Computed values

Within SevenNet-l3i5 (machine-learned potential), ordered Mg₃Ga₀.₅Al₀.₅ (space group P4/mmm) is found to have a Hill shear modulus of 8.81 GPa, a Young's modulus E in the Hill approximation of 24.70 GPa, a single-crystal elastic constant C11 of 56.28 GPa, a single-crystal elastic constant C12 of 34.06 GPa, a single-crystal elastic constant C13 of 34.34 GPa and a single-crystal elastic constant C33 of 57.59 GPa. Within r2SCAN, AlPdSr (space group P-62m) (remark: without LO-TO splitting) is found to have a highest-frequency Γ mode without LO–TO splitting of 293 cm-1. Ag₄PtSc₅ (space group P4/mmm) was studied in PBEsol, where its Hill shear modulus equals 39.23 GPa, its Young's modulus E in the Hill approximation equals 104.2 GPa, its single-crystal elastic constant C11 equals 141.0 GPa, its single-crystal elastic constant C12 equals 81.66 GPa, its single-crystal elastic constant C13 equals 82.49 GPa and its single-crystal elastic constant C33 equals 132.3 GPa. Within r2SCAN, PtNiSi₂ (space group Pmc2₁) is found to have a computed bandgap of 0.00 eV. Au₃Li₂Ce (space group P4/mmm) was studied in SevenNet-l3i5 (machine-learned potential), where its heat of formation equals -0.60 eV atom⁻¹. Within DSH+SOC, C₁₀H₁₀F₆BrN₂P (space group C2/m) is found to have a computed bandgap of 7.59 eV. ordered SnZnSe₁.₇₅Te₀.₂₅ (space group P3m1) was studied in PBEsol, where its heat of formation equals -0.38 eV atom⁻¹. 6H-ZnS (uniaxial strain ∥ [11-20]: +1.5%) was studied in PBEsol, where its computed bandgap equals 2.05 eV. Measurements on unstrained ZnS (6H, P63mc) find a band gap of 3.84 eV. Within r2SCAN+D3(BJ), chrysene (C₁₈H₁₂) (at 1 GPa) is found to have an atomic volume of 8.6 Å3/atom. In the lab, C18H12 (C2/c) at ambient pressure shows a volume of 9.49 Å³/atom (125 K, diffraction). Within r2SCAN+rVV10, ordered HfPtSe₂.₅Te₁.₅ (space group Pm) (remark: doubtful: it includes the strain energy of another functional's geometry) is found to have a heat of formation of -0.80 eV atom⁻¹. Within PET-MAD-S 1.6 (machine-learned potential), SnAgAu₄ (space group Cmmm) (remark: without LO-TO splitting) is found to have a highest-frequency Γ mode without LO–TO splitting of 132 cm-1. VNi7 (space group Fm-3m) was studied in LDA (remark: doubtful), where its lowest optical phonon frequency at Γ (imaginary shown as negative) equals 111.6 cm-1.